Computed values

1. Al2In2As2SbP in Pm, +2% biaxial strain in the (100) plane: PBE lattice constant a 5.890 Å, lattice constant b 4.336 Å, lattice constant c 8.680 Å, density 4.391 g/cm³, mean distance to the nearest neighbour 2.540 Å, shortest distance from P to its first shell of neighbours 2.428 Å
2. MnNiTi2O6 (manganese nickel titanium oxide) in R3, +1.12% shear strain between [11-20] and [0001]: PBE net magnetic moment 0.3 μB per atom
3. Al3PAs2 in P3m1, at 4 GPa: PBEsol lattice constant a 3.905 Å, lattice constant c 9.567 Å, density 3.441 g/cm³, mean distance to the nearest neighbour 2.376 Å, shortest distance from As to its first shell of neighbours 2.404 Å, longest distance from As to its first shell of neighbours 2.419 Å
4. rhombohedral Bi in R-3m: optB88-vdW (remark: doubtful) density of states within about 0.4 eV of the Fermi level 0.185 states/eV per atom
5. Li7BiO6 in R3, on the lattice of Li7TaO6: HSE06 calculated band gap 4.1 eV
6. Nb4Mo2C3N3 in P3m1: LDA calculated band gap 0.0 eV
7. intermetallic TaRh2CuAl8 in Cmmm: MACE-MPA-0 (machine-learned potential) formation energy -0.3 eV per atom
8. PtPdSe2S2 in P-1: rev-vdW-DF2 formation energy -0.3 eV per atom
9. SiSn in Pm-3m: revTPSS (remark: doubtful: it includes the strain energy of another functional's geometry) formation energy 0.3 eV per atom
10. zinc-blende GaSb in F-43m: HSE06 calculated band gap 0.3 eV [expt.: band gap = 0.75 eV (zincblende, 300 K)]
11. intermetallic LiAl3 in P6_3/mmc, on the lattice of LiZn3: r2SCAN mean distance to the nearest neighbour 2.659 Å, mean distance from the Al site to its 12 nearest neighbours 2.693 Å
12. rock-salt CaS in Fm-3m: GW (G0W0 from LDA) calculated smallest direct gap 5.080 eV [expt.: smallest direct gap = 5.3 eV]
13. intermetallic W3Nb3PtAg in Pmmm: r2SCAN density of states within about 0.2 eV of the Fermi level 0.921 states/eV per atom, shear modulus (Hill average) 57.71 GPa, Young's modulus (Hill average) 160.0 GPa, Poisson's ratio (Hill average) 0.386, longitudinal speed of sound in a polycrystal 4.701 km/s, transverse speed of sound in a polycrystal 2.023 km/s
14. Mn2Rh2SbBi3 in Pm: vdW-DF2 density of states within about 0.4 eV of the Fermi level 0.534 states/eV per atom, largest spin moment on one atom 3.714 μB
15. BaTiO3 (barium titanium oxide) in C222_1, +2.4% biaxial strain in the (001) plane, other dimensions held: PBE mean electron effective mass 0.78 electron masses [expt.: unstrained BaTiO3 (P4mm): electron mass = 6.5 m_e]
16. Ge3Sn in Cm: PBE mean distance from the Sn site to its 4 nearest neighbours 2.693 Å
17. cubic perovskite TiSrO3, at 4.5 GPa: MACE-MPA-0 (machine-learned potential) volume 12 Å³ per atom [expt.: TiSrO3 (Pm-3m) at ambient pressure: volume = 11.91 Å³/atom (diffraction)]
18. MoTe2, sheet, -1% biaxial strain in its plane: MS2 hole mass (harmonic mean over directions) 0.719 m_e, energy relative to the unstrained cell 2.555 meV/atom, mean in-plane stress, positive in tension -1.176 N/m
19. L12 InPt3: rSCAN formation energy -0.4 eV per atom
20. AlBN2 in P-3m1: PBE+D3(BJ) mean electron effective mass 0.85 electron masses
21. Co4HfZrSi4 (cobalt hafnium zirconium silicide) in C2/m, +0.75% uniaxial strain along [001]: PET-OMat-S (machine-learned potential) volume 13 Å³ per atom
22. TiNbSe4 in P-6m2: rev-vdW-DF2 density 5.915 g/cm³, mean distance to the nearest neighbour 2.590 Å, lattice constant a 3.467 Å, lattice constant c 12.31 Å, mean distance from the Ti site to its 6 nearest neighbours 2.570 Å
23. CdZn2O3 (cadmium zinc oxide) in Imm2, +1.5% biaxial strain in the (001) plane: PBE calculated band gap 0.2 eV
24. Cs2FCl in R-3m, +2.4% biaxial strain in the (0001) plane, other dimensions held: SevenNet-0 (machine-learned potential) energy relative to the unstrained cell 4.926 meV/atom, mean in-plane stress, positive in tension 0.882 GPa